Computed values

| crystal | space group | case | functional | remark | result | experiment |
|---|---|---|---|---|---|---|
| ordered PbS<sub>0.25</sub>Se<sub>0.75</sub> | Imma | - | PET-MAD-S 1.6 (machine-learned potential) | - | heat of formation -0.69 eV/atom | - |
| Cs<sub>2</sub>S<sub>3</sub> | Cmc2<sub>1</sub> | (010) in-plane biaxial strain of -2% | HSE06 | - | theoretical energy band gap 2.43 eV | - |
| TiPtS4 | P2/m | - | PBE+D3(BJ) | doubtful: the gap is so narrow that the bands may be inverted | directional harmonic mean hole mass ⟨1/m<sub>h</sub>*⟩⁻¹ 0.435 mₑ | - |
| Ti2SiGe | C2/m | - | r²SCAN | - | heat of formation -0.50 eV/atom | - |
| GaAl<sub>2</sub>Sb<sub>3</sub> | I-4m2 | ε_[001] = +1%, uniaxial | r²SCAN | - | directional harmonic mean hole mass ⟨1/m<sub>h</sub>*⟩⁻¹ 0.155 mₑ | - |
| Sb2Se2Te | R-3m | +3% biaxial strain in the (0001) plane | PET-OMAD-S+D3(BJ) (machine-learned potential) | without LO-TO splitting | highest phonon wavenumber at q = 0 (without LO–TO splitting) 175 1/cm | - |
| InGaAlAs<sub>3</sub> | P3m1 | - | SevenNet-0 (machine-learned potential) | - | elastic stiffness constant C<sub>44</sub> 17.86 GPa | - |
| Fe<sub>3</sub>NiB<sub>2</sub> | Cmcm | - | PBEsol | - | cell volume per atom 8.6 Å^3/atom | - |
| rock-salt TlBr | Fm-3m | +1.2% uniaxial strain along [001] | PBEsol | - | cell volume per atom 35.6 Å^3/atom | unstrained TlBr (Pm-3m): volume 31.52 Å³/atom (diffraction) |
| LiTlIn<sub>2</sub>C<sub>2</sub> | P-6m2 | - | r²SCAN | - | electronic density of states near the Fermi level (within about 0.2 eV) 0.246 states/eV per atom; isotropic shear modulus μ (Hill approximation) 14.10 GPa; aggregate Young's modulus Y (VRH) 37.45 GPa; elastic stiffness constant C<sub>11</sub> 69.46 GPa; elastic stiffness constant C<sub>12</sub> 35.49 GPa; elastic stiffness constant C<sub>13</sub> 20.32 GPa | - |
| BiSbS<sub>3</sub> | R3m | - | MS2 | doubtful: it includes the strain energy of another functional's geometry | heat of formation -0.29 eV/atom | - |
| rock-salt HfN | Fm-3m | - | PBE | - | cell volume per atom 11.7 Å^3/atom | volume 11.53 Å³/atom (diffraction) |
| ordered Cd<sub>0.5</sub>Hg<sub>0.5</sub>Te | P-4m2 | (100) in-plane biaxial strain of +2% | Stillinger-Weber (force field) | - | lowest q = 0 optical phonon frequency ν<sub>opt</sub> (minus sign if imaginary) 62.67 1/cm | - |
| ordered Hf<sub>0.5</sub>Zr<sub>0.5</sub>N | P4/mmm | (001) in-plane biaxial strain of +3% | PBEsol | - | cell volume per atom 12.2 Å^3/atom | - |
| BaCdBiF | P4/nmm | ε_[001] = -2%, uniaxial | PET-MAD-S 1.6 (machine-learned potential) | - | lowest q = 0 optical phonon frequency ν<sub>opt</sub> (minus sign if imaginary) 31.33 1/cm | - |
| TaW2N3 | Amm2 | +3% biaxial strain in the (100) plane, other dimensions held | PBEsol | - | theoretical energy band gap 0.00 eV | - |